Computed values

With DFT-PBE, we obtain for CaSrTi2O6 (P4/mmm) (remark: doubtful) a hole mass (harmonic mean over directions) of 1.131 m_e. With GFN1-xTB (tight binding), we obtain for CuAu-ordered In0.5Ga0.5P (P-4m2) (-1.5% equibiaxial strain in (001)) a volume of 24 Å³/atom. Calculations on LaYGa2O6 (P-3m1) with DFT-PBE yield a static dielectric constant of 24. With revPBE, we obtain for Ta (Fm-3m) (remark: doubtful: it includes the strain energy of another functional's geometry) an energy relative to the bcc structure of 235.8 meV/atom. Calculations on Mo4S2Se3Te3 (P3m1) with r²SCAN+rVV10+SOC (remark: doubtful: it includes the strain energy of another functional's geometry) yield a formation energy of -0.6 eV/atom. Calculations on ScHf3 (P63/mmc) (+1.6% uniaxial strain along [0001]) with DFT (r2SCAN) yield a calculated band gap of 0.0 eV. Calculations on MgMnSe2 (Cm) with PET-OMat-S+D3(BJ) (machine-learned potential) yield a lowest optical phonon at the zone centre (negative if imaginary) of 43.92 cm⁻¹. Calculations on AlBNP (P-6m2) with DFT (LDA) yield a volume of 15 Å³/atom. Calculations on Mg2PdZn (P4/mmm) with DFT (LDA) yield a density of states within about 0.2 eV of the Fermi level of 0.289 states/eV per atom. Calculations on ordered Mg0.25Zn0.75Te (Pm) with DFT-PBEsol yield a volume of 29 Å³/atom. Calculations on InGaAl4As6 (P3m1) with GLLB-SC yield a mean electron effective mass of 0.11 m_e. Calculations on monoclinic InGaO3 with DFT-PBE yield a volume of 13 Å³/atom. As measured, InGaO3 (P63/mmc) has a volume of 11.42 Å³/atom (diffraction). With BLYP, we obtain for LiScSTe (Pmm2) a volume of 24 Å³/atom. Calculations on NiAs-type NiBi with AM05 yield a volume of 19 Å³/atom. With DFT-PBE, we obtain for Na2MnZnSb2 (P-4m2) ((001)-plane biaxial strain: +3%, cell clamped out of plane) a mean distance to the nearest neighbour of 2.975 Å, a shortest distance from Sb to its first shell of neighbours of 2.800 Å and a longest distance from Sb to its first shell of neighbours of 2.800 Å. With DFT-PBE, we obtain for delta-MoN (P63mc) (+1.5% equibiaxial strain in (0001)) a strain normal to the (0001) plane of -0.854 %. With TPSS, we obtain for CsYCdN2 (P-4m2) (remark: doubtful: it includes the strain energy of another functional's geometry) a formation energy of -0.3 eV/atom. With DFT-PBE, we obtain for Al3PAs2 (I-4m2) (+1.2% uniaxial deformation along [001]) (remark: without LO-TO splitting) a highest zone-center phonon frequency of 416 cm-1. With PET-OMat-S (machine-learned potential), we obtain for MnAu (Pm-3m) (-0.5% uniaxial deformation along [001]) an energy relative to the unstrained cell of 0.009 meV/atom and a uniaxial stress, positive in tension of -0.057 GPa. Calculations on Ge2Si (Imm2) with DFT-PBEsol yield a lowest optical phonon at the zone centre (negative if imaginary) of 83.27 cm⁻¹. With DFT-PBE, we obtain for V3BiSb (R-3m) a net magnetic moment of 0.0 μB/atom. With WC, we obtain for Li2VNbO6 (Fm-3m) a calculated band gap of 0.6 eV. Calculations on ordered W0.5Mo0.5N (P-3m1) (uniaxial ε_[1-100] = +3%, ε⊥ = 0) with DFT-PBE yield a density of states within about 0.2 eV of the Fermi level of 0.451 states/eV per atom and a mean Fermi velocity of 7.109 10⁵ m/s. With DFT (r2SCAN), we obtain for GeSi2 (C2/m) (+3% uniaxial strain along [100], other dimensions held) a mean electron effective mass of 0.22 m_e. With PET-OMat-S (machine-learned potential), we obtain for WGeSi (I4mm) (at 12 gigapascals) a volume of 14 Å³/atom. With DFT-PBEsol, we obtain for Mo6PtAl (Pm-3) a density of states within about 0.2 eV of the Fermi level of 0.521 states/eV per atom. Calculations on Sr2RuO2S2 (Imm2) (+1% uniaxial strain along [001]) with DFT-PBE yield a longest distance from O to its first shell of neighbours of 2.012 Å and a mean transverse strain of -0.220 %. With LAK, we obtain for HfSn3O8 (Pmmm) (remark: doubtful: it includes the strain energy of another functional's geometry) a formation energy of -2.5 eV/atom. With hybrid DFT (HSE06), we obtain for a sheet of MoTe2 an ionization energy of 5.2 eV. With GLLB-SC, we obtain for rock-salt ZnO (Fm-3m) (+1.6% biaxial strain in the (001) plane) a mean electron effective mass of 0.22 m_e. Experimentally, unstrained ZnO (P63mc) has an electron mass of 0.25 m_e (bare mass, polaron effect removed, cyclotron resonance). With rev-vdW-DF2, we obtain for SrPd2P2 (I4/mmm) a density of states within about 0.2 eV of the Fermi level of 0.383 states/eV per atom. Calculations on TaWS4 (P-3m1) (-1.2% equibiaxial strain in (0001)) with PBE+D3(BJ) yield a volume of 18 Å³/atom.